## monoclinic GePdSe4 [P2/m]
HSE06+D3(BJ) results
calculated electronic band gap: 0.00 eV

## tetragonal PdRhSc2 (110) surface [P4/mmm], 9.0 Å film
r2SCAN+SOC results
calculated electronic band gap: 0.00 eV

## cubic MoPdTiZr (110) surface [F-43m], 9.1 Å film
hybrid DFT (HSE06) results
calculated electronic band gap: 0.00 eV

## hexagonal Pt3U
rVV10 results
calculated electronic band gap: 0.00 eV
experiment: band gap 0 eV (a metal, no gap)

## rhombohedral FeLa2O6Sn (11-20) surface [R-3], 8.7 Å film
hybrid DFT (HSE06) results
remark: not the ground state; doubtful: the cell's symmetry or starting geometry may have kept it from a lower structure
calculated electronic band gap: 0.00 eV

## rhombohedral PtRu6 (11-20) surface [R-3m], 5.4 Å film
DFT (PBEsol) results
calculated electronic band gap: 0.00 eV

## orthorhombic TaW3 (010) surface [Immm], 9.0 Å film
hybrid DFT (HSE06) results
calculated electronic band gap: 0.00 eV

## monoclinic Cu4Y3Zn2 [C2/m]
hybrid DFT (HSE06) results
calculated electronic band gap: 0.00 eV